Simulation summary

PBEsol gives TaNbAs2 (Imm2) a shear modulus (Hill average) of 96.16 GPa, a Young's modulus (Hill average) of 245.7 GPa, a Poisson's ratio (Hill average) of 0.278, a longitudinal speed of sound in a polycrystal of 5.515 km/s, a transverse speed of sound in a polycrystal of 3.060 km/s and an elastic Debye temperature of 393.7 K.

PBEsol gives a 2D form of HfTaSe₂Te₂ a density of states within about 0.2 eV of the Fermi level of 0.460 states/eV per atom.

GW (G0W0 from PBE) gives AlSb (F-43m) (-0.5% uniaxial strain along [111]) a calculated smallest direct gap of 2.272 eV. In experiments on AlSb (F-43m), the smallest direct gap is 2.22 eV (single crystal, 300 K, p-type, electroreflectance).

rev-vdW-DF2 gives 2H-MoTe₂ (biaxial ε∥ = +2%, (0001) plane) a calculated smallest direct gap of 0.881 eV. As measured, unstrained MoTe2 (P63/mmc) has a smallest direct gap of 1.06 eV (spectroscopic ellipsometry).

r2SCAN predicts that tetragonal MnFe₂Al (No. 139) has a largest spin moment on one atom of 3.493 μB.

SevenNet-0 (machine-learned potential) predicts that tetragonal Ag₄GeSe₂S₂ (No. 113) (remark: without LO-TO splitting) has a highest zone-center phonon of 329 cm⁻¹.

PBE gives a 2D form of VHfS₂Se₂ (+0.5% in-plane biaxial strain) (remark: doubtful) a longest distance from V to its first shell of neighbours of 2.570 Å.

PBEsol predicts that LaSc2RuO6 (R3) (+4.5% shear strain between [0001] and [1-100]) has a magnetic moment of 0.10 μB per atom.

HSE06 gives trigonal Hf₂ZrSSe₅ (No. 156) ((0001) in-plane biaxial strain of +1.6%, no out-of-plane cell relaxation) a calculated band gap of 1.10 eV.

PBE predicts that tetragonal TaW₄Ru₃ (No. 123) has a density of states within about 0.2 eV of the Fermi level of 0.929 states/eV per atom.

Stillinger-Weber (force field) gives Cd2Zn3S5 (R3m) (-1% biaxial strain in the (11-20) plane) an energy relative to the unstrained cell of 2.071 meV/atom and a mean in-plane stress, positive in tension of -1.556 GPa.

r2SCAN gives orthorhombic NiCrO₄ (No. 63) (-1% [100] uniaxial strain) a lattice constant a of 5.415 Å, a lattice constant b of 8.189 Å, a lattice constant c of 6.136 Å, a density of 4.264 g/cm³, a mean distance to the nearest neighbour of 1.713 Å and a shortest distance from Ni to its first shell of neighbours of 1.976 Å. Experiment gives NiCrO4 (Cmcm) a = 5.482, b = 8.237, c = 6.147 Å (powder, X-ray diffraction, on the paper's own axes).